DFT results

| crystal | space group | system | method | remark | ω$_{max}$(Γ) [1/cm] | measured |
|---|---|---|---|---|---|---|
| skippenite (Bi2Se2Te) | R-3m | +3.6% shear strain between [1-100] and [11-20] | PET-OMat-S+D3(BJ) (machine-learned potential) | without LO-TO splitting | 165 | unstrained Bi2Se2Te (rhombohedral tetradymite-type, R-3m): highest zone-centre phonon 159 cm⁻¹ (300 K, polarised micro-Raman) |